Crystal, Symmetry, System, Method, Theoretical electronic band gap [eV], measured
ordered Si0.5Ge0.5, "Amm2, #38", +2.4% biaxial strain in the (100) plane, GFN1-xTB (tight binding), 0.0, "Si0.5Ge0.5 (alloy, amorphous): optical gap = 1.45 eV (film, hydrogenated a-Si,Ge:H, about 50 at.% Ge, glow discharge, Tauc plot)"
4H-SiC, -, -1.2% biaxial strain in the (0001) plane, GW (G0W0 from PBEsol), 3.0, "unstrained SiC (4H, P63mc): band gap = 3.27 eV (298 K)"
CuBS2, I-42d, -1.2% biaxial strain in the (001) plane, PBEsol, 1.8, "unstrained CuBS2 (I-42d): band gap = 3.61 eV (powder, UV-Vis diffuse reflectance)"
Ga2O3, P-3m1, -, GW (G0W0 from PBE), 3.9, "Ga2O3 (β, C2/m): band gap = 4.85 eV (approximate)"